Computed values

[GGA-PBE] B1 carborundum: density of states within about 0.2 eV of the Fermi level = 0.149 states/eV per atom
[LDA] TaAsI (space group No. 187): formation energy = -0.21 eV/atom
[PET-OMAD-S (machine-learned potential)] Al5PAs4 (space group No. 160), +1% biaxial strain in the (0001) plane: volume = 22.7 Å³/atom
[GGA-PBE] MgTiO3 (space group C2/m), +2% biaxial strain in the (001) plane: hole mass (harmonic mean over directions) = 2.986 m_e, energy relative to the unstrained cell = 4.373 meV/atom, mean in-plane stress, positive in tension = 3.515 GPa
[PBE+D3(BJ)] AlAuO2 (space group No. 123): density of states within about 0.2 eV of the Fermi level = 0.306 states/eV per atom, mean Fermi velocity = 2.171 10⁵ m/s
[PET-MAD-S 1.6 (machine-learned potential)] Nb2F (space group No. 69): shear modulus (Hill average) = 65.26 GPa, Young's modulus (Hill average) = 171.7 GPa, Poisson's ratio (Hill average) = 0.315, longitudinal speed of sound in a polycrystal = 5.830 km/s, transverse speed of sound in a polycrystal = 3.028 km/s, elastic Debye temperature = 401.0 K
[SevenNet-l3i5 (machine-learned potential)] NaCl-type lanthanum monoarsenide, +1.5% biaxial strain in the (001) plane: volume = 30.3 Å³/atom; vs experiment: unstrained LaAs (Fm-3m): volume = 28.72 Å³/atom (diffraction)
[HSE] trigonal tellurium (space group No. 152), -1.5% biaxial strain in the (10-10) plane, other dimensions held (remark: doubtful: the step to a band edge, which was taken from another method's bands, may not hold here): calculated band gap = 0.40 eV; vs experiment: unstrained Te (P3221): band gap = 0.33 eV
[rev-vdW-DF2] AlB3N2P2 (space group No. 25): formation energy = -0.27 eV/atom
[LDA] CuCdO2 (space group No. 160), -0.5% uniaxial strain along [0001]: density of states within about 0.2 eV of the Fermi level = 0.842 states/eV per atom, mean Fermi velocity = 1.854 10⁵ m/s, largest spin moment on one atom = 0.000 μB
[r2SCAN+rVV10] ScTeCl, nanosheet, -2% uniaxial strain along a shortest lattice vector: electron affinity = 4.94 eV
[r²SCAN] PbCa3F8 (space group No. 123), +3.6% shear strain between [110] and [001]: hole mass (harmonic mean over directions) = 3.112 m_e, energy relative to the unstrained cell = 1.806 meV/atom, shear stress = 1.123 GPa
[GGA-PBEsol] Zn5S4Se (space group I-4m2), +2.4% biaxial strain in the (001) plane: mean electron effective mass = 0.15 m_e
[GGA-PBE] CdMgTe2 (space group No. 115): lowest optical phonon at the zone centre (negative if imaginary) = 44.29 cm⁻¹, mean electronic relative permittivity = 6.883, long-wavelength refractive index (mean over directions) = 2.624
[PET-MAD-S 1.6 (machine-learned potential)] MoTiCN (space group No. 156): formation energy = -0.87 eV/atom
[GGA-PBEsol] NaSi2N3 (space group No. 36), -2.4% uniaxial strain along [010], other dimensions held: mean distance to the nearest neighbour = 1.814 Å, shortest distance from Si to its first shell of neighbours = 1.677 Å, longest distance from Si to its first shell of neighbours = 1.759 Å
[PET-OMAD-S (machine-learned potential)] Mo4TaCN4 (space group No. 187): formation energy = -0.65 eV/atom
[GGA-PBEsol] nickel monosilicide (space group No. 59), +2.4% biaxial strain in the (010) plane: lowest optical phonon at the zone centre (negative if imaginary) = 179.6 cm⁻¹
[revTPSS] L11 CoPt (remark: not the ground state): volume = 13.1 Å³/atom; vs experiment: CoPt (P4/mmm): volume = 13.34 Å³/atom (diffraction)
[AM05] ZnCd3SeTe3 (space group No. 160): mean electron effective mass = 0.07 m_e
[GGA-PBEsol] Zr2SrBaO6 (space group No. 123), -2% biaxial strain in the (001) plane: volume = 14.0 Å³/atom
[PW91] Re7Ti (space group No. 10): density of states within about 0.2 eV of the Fermi level = 0.903 states/eV per atom
[GGA-PBE] CoMnTl2I6 (space group No. 164): density of states within about 0.2 eV of the Fermi level = 0.755 states/eV per atom, spin polarisation near the Fermi level = -50.58 %, largest spin moment on one atom = 4.233 μB
[PW91] hafnium zirconate, nanosheet, +1% uniaxial strain in its plane, at right angles to a shortest lattice vector: ionization energy = 8.14 eV